Calculated properties

monoclinic ScGaO3 [Cm, #8], in the unit cell of GaAlO3 by DFT-PBE => computed E_g^dir 3.761 eV
rhombohedral ordered Sc0.5In0.5N [R-3m, #166], (10-10) in-plane biaxial strain of +2% by DFT-PBEsol => ⟨σ_∥⟩ (tension positive) 7.242 GPa
orthorhombic Ti2SnPb3O9 [Cmmm, #65], external pressure of 1.5 GPa by DFT-PBEsol => volume 12.5 Å^3/atom
CoPdZn3 [P4/mmm] by DFT-PBE => unit-cell edge length a 2.965 Å, unit-cell parameter c 15.31 Å
ScPb2TaO6 [Pmm2], -1% uniaxial strain along [001] by DFT-PBE => E_strain 0.335 meV per atom, uniaxial tensile stress (negative in compression) -0.584 GPa
tetragonal In5RhCe [P4/mmm, #123], -3.6% (001) biaxial strain, out-of-plane dimension fixed by DFT-PBE => computed energy gap 0.00 eV; vs experimental value: unstrained In5RhCe (P4/mmm): band gap 0 eV (a metal, no gap)
orthorhombic Cr2MgO4 [Cmc2_1, #36], [001] axis strained by +1%, remaining dimensions unchanged by DFT-PBE => max. atomic spin moment m_s 2.306 Bohr magnetons, E_strain 0.912 meV per atom, uniaxial tensile stress (negative in compression) 3.216 GPa; vs experimental value: unstrained Cr2MgO4 (phase not stated): ordered moment 2.63 μB (for Cr, 4.2 K)
tetragonal Co6MoTa [P4/mmm, #123], (001) in-plane biaxial strain of +4.5% by DFT-PBE => N(E) within ~0.2 eV of E_F 0.773 states/eV per atom, spin polarization near the Fermi level -44.54 %, E_strain 44.69 meV per atom, ⟨σ_∥⟩ (tension positive) 12.80 GPa
orthorhombic CuIrGe2 [Pnnm, #58] by DFT-PBEsol => unit-cell edge length a 5.058 Å, lattice constant b 6.564 Å, unit-cell parameter c 3.756 Å, theoretical density 10.68 g/cm^3, nearest-neighbor distance averaged over all atoms 2.503 Å
W6FeNi [Pm-3] by DFT-PBE => theoretical density 16.91 g/cm^3, nearest-neighbor distance averaged over all atoms 2.531 Å, unit-cell edge length a 4.927 Å, avg. NN distance at the W site (14 neighbors) 2.863 Å
Sb2Al3As5 [R3m] by DFT (LDA) => computed energy gap 0.00 eV
body-centered cubic Ni by DFT-PBE => N(E) within ~0.2 eV of E_F 1.610 states/eV per atom, average Fermi velocity 2.785 10⁵ m/s, spin polarization near the Fermi level -56.31 %, max. atomic spin moment m_s 0.539 Bohr magnetons; vs experimental value: Ni (Fm-3m): ordered moment 0.6 μB (for Ni, reduced to saturation at 0 K)
tetragonal PbInLa [I4_1md, #109] by DFT-PBE => N(E) within ~0.2 eV of E_F 0.628 states/eV per atom
rhombohedral Pb3Ba [R-3m, #166] by PBE+D3(BJ) => N(E) within ~0.4 eV of E_F 0.480 states/eV per atom
tetragonal ordered Hf0.75Zr0.25O2 [P-42m, #111] by DFT-PBEsol => volume 10.9 Å^3/atom
rhombohedral TiCaO3 [R3m, #160] by DFT-PBE => volume 11.9 Å^3/atom; vs experimental value: TiCaO3 (Pnma): volume 11.18 Å³/atom (298 K, diffraction)
trigonal Al2CaGe2 [P-3m1, #164] by revTPSS => volume 21.4 Å^3/atom; vs experimental value: volume 21.68 Å³/atom (293 K, diffraction)
trigonal Al3Ga3NSb5 [P3m1, #156] by DFT-PBE => ΔE_f -0.03 eV/atom
hexagonal La2O3 [P6/mmm, #191], (0001) in-plane biaxial strain of +2% by DFT-PBEsol => lowest ω_opt(Γ) (< 0 if imaginary) 64.40 cm^-1, average ε_∞ 3.693, static refractive index n(0) averaged over directions 1.922; vs experimental value: unstrained La2O3 (P-3m1): electronic permittivity 4 (from refractive index squared), refractive index 2.03 (at 589 nm, only one index listed)
NbSi2C3 [I-4m2], -3% uniaxial strain along [001], other dimensions held by DFT-PBEsol => computed energy gap 0.00 eV
trigonal ScLaO3 [P3m1, #156], in the unit cell of LaYO3 by DFT (LDA) => computed E_g^dir 3.482 eV; vs experimental value: unstrained ScLaO3 (Pnma): band gap 6.0 eV (onset of optical conductivity)
Cu2In3Sn [Amm2], at 1.5 GPa by DFT-r2SCAN => volume 20.4 Å^3/atom
monoclinic NiPdPtFe [P2/m, #10], +3% [100] uniaxial strain by EAM (force field) => volume 13.0 Å^3/atom
orthorhombic WVN2 [Pmm2, #25], (001) in-plane biaxial strain of +2.4% by DFT-PBEsol => volume 9.6 Å^3/atom
rhombohedral ordered Cd0.4Zn0.6S [R3m, #160], (11-20) in-plane biaxial strain of -1% by DFT-PBEsol => volume 21.1 Å^3/atom
Ti6BSnSi [P-6] by BLYP => volume 16.5 Å^3/atom
L21 AlCo2Cr by DFT-PBEsol (remark: doubtful) => N(E) within ~0.2 eV of E_F 1.024 states/eV per atom
MoTe2, nanosheet by HSE06@PBE => electron affinity 3.27 eV
galena (PbS) [Fm-3m, #225], starting from the R3m structure by DFT-PBEsol => ν (Hill average) 0.269, longitudinal wave speed c_L in a polycrystal 3.676 km/s, polycrystalline transverse sound velocity 2.067 km/s, elastic Debye temperature θ_D 232.1 K; vs experimental value: Poisson's ratio 0.267 (treated as isotropic solid), longitudinal speed of sound 3460 m/s (NaCl type), transverse speed of sound 1900 m/s (300 K, ultrasonic pulse-echo), Debye temperature 229 K (rock salt, 300 K)
monoclinic CdSiO3 [C2/m, #12], external pressure of 6 GPa by DFT-PBE => volume 10.5 Å^3/atom; vs experimental value: CdSiO3 (P21/c) at ambient pressure: volume 12.62 Å³/atom (293 K, diffraction)
BeZnO2 [P3m1], -0.75% biaxial strain in the (0001) plane by DFT-r2SCAN => computed energy gap 2.64 eV
hexagonal ReSTe [P-6m2, #187] by DFT-r2SCAN => magnetic moment 0.13 μ_B/atom